We ran r2SCAN-L on trigonal TaZrTiSe6 [#156] and found that its density of states within about 0.2 eV of the Fermi level is 0.390 states/eV per atom.
We ran SevenNet-0+D3(BJ) (machine-learned potential) on BeS [P-3m1] (-2% biaxial strain in the (0001) plane) and found that its energy relative to the unstrained cell is 8.262 meV/atom and its mean in-plane stress, positive in tension is -4.246 GPa.
As measured, unstrained TiIr3 (Pm-3m) has a volume of 14.36 Å³/atom (diffraction). When L12 TiIr3 [Pm-3m] (+1% biaxial strain in the (001) plane) is calculated with HSE06, the volume is 14.3 Å³/atom.
In the lab, ZnCaF4 (I41/a) shows a highest zone-centre phonon of 474 cm⁻¹ (scheelite, single crystal, 300 K, Raman scattering). When scheelite-type ZnCaF4 is calculated with r2SCAN (remark: without LO-TO splitting), the top optical phonon is 481 cm-1.
We ran PBEsol on monoclinic Al2SSe2 [#8] (remark: doubtful) and found that its static permittivity is 8.9.
We ran PBEsol on tetragonal ZnCu2Br4 [#111] and found that its energy of formation is -0.63 eV/atom.
We ran r2SCAN-L on TiNb2CN2 [I4/mmm] and found that its volume is 10.7 Å³/atom.
We ran r2SCAN on cubic PtMoHf2 [#225] and found that its volume is 17.8 Å³/atom.
When monoclinic Cu2Y2Sn2As3P [#8] is calculated with PET-MAD-S 1.6 (machine-learned potential) (remark: without LO-TO splitting), the top optical phonon is 260 cm-1.
We ran PBEsol on B19 MoRh [Pmma] and found that its volume is 14.3 Å³/atom.
When monoclinic In2HgTeSe3 [#8] is calculated with HSE06, the mean distance from Se to its 3 nearest neighbours is 2.642 Å and the mean distance from Te to its 3 nearest neighbours is 2.800 Å.
We ran SCAN on hexagonal Pd2AsTe [#187] and found that its density of states within about 0.2 eV of the Fermi level is 0.486 states/eV per atom and its mean Fermi velocity is 6.041 10⁵ m/s.
When tetragonal ordered Mg0.4Cd0.6Se [#119] ((001) in-plane biaxial strain of +1%) is calculated with r2SCAN, the lattice constant a is 4.336 Å, the lattice constant c is 29.71 Å, the density is 4.642 g/cm³, the mean distance to the nearest neighbour is 2.613 Å, the shortest distance from Cd to its first shell of neighbours is 2.656 Å and the longest distance from Cd to its first shell of neighbours is 2.660 Å.
We ran PBEsol on rhombohedral ZrBi2CaO6 [#146] (pressure: 6 GPa) (remark: without LO-TO splitting) and found that its top optical phonon is 660 cm-1.
When orthorhombic RuHfSi [#62] is calculated with PBEsol, the shear modulus (Hill average) is 90.55 GPa, the Young's modulus (Hill average) is 237.3 GPa, the Poisson's ratio (Hill average) is 0.310, the longitudinal speed of sound in a polycrystal is 5.474 km/s, the transverse speed of sound in a polycrystal is 2.869 km/s and the elastic Debye temperature is 383.4 K.
We ran PET-OMAD-S (machine-learned potential) on monoclinic Mg2SrBa2As4 [#12] (remark: without LO-TO splitting) and found that its top optical phonon is 268 cm-1.
We ran TASK on rhombohedral AlBAs2 [#160] (-1% [1-100] uniaxial strain) and found that its computed band gap is 1.11 eV.
When IrRhZnSn [F-43m] is calculated with PET-MAD-S 1.6 (machine-learned potential) (remark: without LO-TO splitting), the top optical phonon is 192 cm-1.
We ran r2SCAN on trigonal ordered Sc0.5Ga0.5N [#164] (same cell size and shape as ScAlN2) and found that its mean distance to the nearest neighbour is 2.135 Å and its mean distance from the Ga site to its 6 nearest neighbours is 2.110 Å.
When rhombohedral ZrGaCN [#160] is calculated with r2SCAN, the density is 5.872 g/cm³, the mean distance to the nearest neighbour is 2.046 Å, the lattice constant a is 3.338 Å, the lattice constant c is 16.44 Å and the mean distance from the Ga site to its 6 nearest neighbours is 2.521 Å.
When HfVW2 [Cmmm] (on the lattice of NbVW2) is calculated with HSE06, the computed band gap is 0.00 eV.
When monoclinic SnPbSSe [#10] (-1% [100] uniaxial strain) is calculated with PET-OMat-S (machine-learned potential) (remark: without LO-TO splitting), the top optical phonon is 196 cm-1.
We ran PET-MAD-S 1.6 (machine-learned potential) on monoclinic CdMg3S3Se [#8] and found that its lowest optical phonon at the zone centre (negative if imaginary) is 62.84 cm⁻¹.
When trigonal CaBa2Te3 [#164] is calculated with HSE06, the computed band gap is 2.23 eV.
We ran MACE-MPA-0 (machine-learned potential) on orthorhombic In3AsN2 [#36] and found that its energy of formation is 0.01 eV/atom.
We ran r2SCAN on orthorhombic Ag2GeTe2S [#36] and found that its volume is 28.0 Å³/atom.
We ran HSE06+D3(BJ) on rhombohedral Sn2ZrS3Se3 [#146] and found that its mean electron mass is 0.50 m_e.
We ran PET-OMAD-S+D3(BJ) (machine-learned potential) on rhombohedral Zn4BeSeTe4 [#160] and found that its volume is 24.8 Å³/atom.
We ran PBEsol on TiAuAl [I4mm] and found that its phonon-limited resistivity at 300 K is 18.3 μΩ cm.
When monoclinic Zr2HfSe5S [#8] is calculated with GW (G₀W₀@HSE06), the computed band gap is 1.32 eV.
Measurements on unstrained MnSe2 (Pa-3) find a volume of 22.02 Å³/atom (diffraction). When 1T-manganese diselenide ((0001) in-plane biaxial strain of +2.25%) is calculated with vdW-DF-cx, the volume is 20.1 Å³/atom.
When tetragonal FeMnO2 [#123] is calculated with vdW-DF-cx, the net moment is 1.69 μB/atom.